According to DFT (r2SCAN), Rh3RuB4 (space group P-6m2) has an energy of formation of -0.39 eV per atom.
When AgBr (phase not stated) is measured, the band gap is 2.71 eV (4.2 K, indirect, optical absorption). According to hybrid DFT (HSE06), AgBr (space group P3m1) has a computed band gap of 0.40 eV.
At the r2SCAN+rVV10 level, VMnMgSe3 (space group P3m1) shows an energy of formation of -1.11 eV per atom.
According to a test of r2SCAN's magnetic order (no splitting calculated), TiCuLa2O6 (space group P2_1/c) has a mean altermagnetic splitting in HSE06 of 0.000 eV.
At the DFT-PBE level, SnSc5S4 (space group R-3m) (ISPIN = 1) shows a shear modulus of 48 GPa and a Young's modulus of 123 GPa.
According to DFT (r2SCAN), NiLuCaGe3 (space group Cmmm) has a net moment of 0.00 μB per atom.
As measured, Ag3AsO4 (P-43n) has a volume of 14.31 Å³/atom (diffraction). According to hybrid DFT (HSE06), Ag3AsO4 (space group R3c) has a volume of 14.8 Å³ per atom.
According to DFT-PBE, PtSc2 (space group I4/mcm) has an energy of formation of -0.87 eV per atom.